Calculated properties

compound  space group  case  functional  remark  result  measured
ordered As2S1.5Te1.5  R3m  -  PBE+D3(BJ)  -  volume 23.2 Å³ per atom  -
rock-salt ScN  Fm-3m  -  DFT (PBE)  without LO-TO splitting  top optical phonon 281 cm⁻¹  ScN (Fm-3m): highest zone-centre phonon = 340.7 cm⁻¹ (film, spectroscopic ellipsometry)
Li2CdSiS4  I-4  -  MACE-MPA-0 (machine-learned potential)  -  energy of formation -0.98 eV per atom  -
ScBiAl2O6  R3  ε_[1-100] = +1.6%, uniaxial  DFT (PBE)  doubtful  hole mass (harmonic mean over directions) 1.605 m_e  -